## 1L-BiOI/1L-ZrSe2
r2SCAN+rVV10 with HSE06 band edges results
electron barrier from ZrSe2 into BiOI: 0.0954 eV

## Sr3Ti2O7(001)/cubic ZnS(110), fit 2
r2SCAN+rVV10 with HSE06 band edges results
hole barrier from Sr3Ti2O7 into ZnS: 0.0884 eV
electron barrier from ZnS into Sr3Ti2O7: 0.137 eV

## β-dimolybdenum nitride
r2SCAN results
volume per atom: 12 Å³/atom
experimental value: volume = 11.76 Å³/atom (diffraction)

## MgO(100)/4H SiC(10-10)
r2SCAN+rVV10 with HSE06 band edges results
hole barrier from MgO into SiC: -1.83 eV
electron barrier from SiC into MgO: 1.72 eV